Simulation summary

Fe4(P4O13)(PO4)(P2O7) (P-1) | r2SCAN+U | K_0: 85 GPa
Ba2NdAlO5 (P21), (201)-oriented surface | r2SCAN (remark: 4f levels left out) | ionisation energy: 3.84 eV
LaGaTe2 (Cmcm), (111) surface | r2SCAN+rVV10 | E_surf: 0.60 J/m2
Sc5In2O2 (Imma) | r2SCAN | atomic volume: 19.1 Å3/atom
BeCdSn2P4 (I-4) | r2SCAN | r2SCAN high-frequency relative permittivity: 10.34
Ba4Au2O7 (P21/c) | r2SCAN+U | shear modulus G: 39 GPa | modulus of elasticity: 101 GPa
Ni5O6 (C2/m) | r2SCAN | atomic volume: 9.5 Å3/atom
Li2BeSiS4 (I-4) | HSE06 | HSE06 lattice thermal conductivity in the a direction at 300 K from the phonon BTE: 15.53 W m-1 K-1 | lattice thermal conductivity along the b axis at 300 K from the Boltzmann transport equation with HSE06: 15.53 W m-1 K-1 | κ_L,c (300 K, BTE, HSE06): 16.81 W m-1 K-1 | HSE06 BTE mean free path Λ_50 at 50% thermal conductivity accumulation at 300 K: 87.3 nm | orientation-averaged phonon thermal conductivity at 300 K excluding phonon-isotope scattering (BTE with the HSE06 hybrid functional): 16.21 W m-1 K-1 | 4-phonon scattering normalised by total scattering for heat-transporting modes at 300 K (phonon Boltzmann equation, HSE06 hybrid DFT): 7.9 %
chalcopyrite CuGaTe2 (I-42d) | DD-r2SCANH with spin-orbit coupling | calculated band gap: 0.99 eV; vs lab value: band gap 1.23 eV (chalcopyrite)
La3AgO (Cmcm) | r2SCAN+rVV10 | ρ: 7.11 g/cm^3 | cohesive energy E_c: 5.06 eV per atom | Fermi-level density of states: 0.97 per eV per atom
Cs2In2(Te4O10)(TeO3)2 (P-1) | DD-r2SCANH with spin-orbit coupling | DD-r²SCANH direct–fundamental gap difference E_g,dir − E_g: 0.07 eV
CaH4P2O8 (P-1) | r2SCAN+rVV10 | magnetic moment: 0.00 μB/atom
LaCuSi (P63/mmc) | r2SCAN | atomic volume: 21.5 Å3/atom; vs lab value: volume 21.41 Å³/atom (diffraction)
stannite CuZn2InS4, temperature: 300, mass of: S, mass: 79.0 | Boltzmann equation in the hybrid HSE06, with S's mass set to 79 | wave-like tunneling fraction of κ_L at 300 K from the HSE06 Boltzmann transport equation with one element's atomic mass altered: 1.82 % | HSE06-BTE ratio of four-phonon to total scattering for heat-conducting modes at T = 300 K, with the mass of one atomic species altered: 12.6 % | median mean free path for heat conduction at 300 K from the phonon Boltzmann equation with HSE06 and a modified mass for one element: 116.8 nm | κ_lat(300 K) along the a axis from the BTE with HSE06 force constants and mass substitution on one element: 9.09 W m-1 K-1 | κ_ph,b (300 K, HSE06 BTE, modified mass for one atomic species): 9.09 W m-1 K-1 | HSE06 phonon thermal conductivity in the c direction at 300 K from the Boltzmann transport equation with the mass of one atomic species changed: 9.01 W m-1 K-1
MgAs2 (C2/m) | r2SCAN | atomic volume: 20.8 Å3/atom
perovskite TmCrO3 | r2SCAN | ρ: 8.41 g/cm^3 | signed distance to the hull of all other phases (positive above): -41 meV atom⁻¹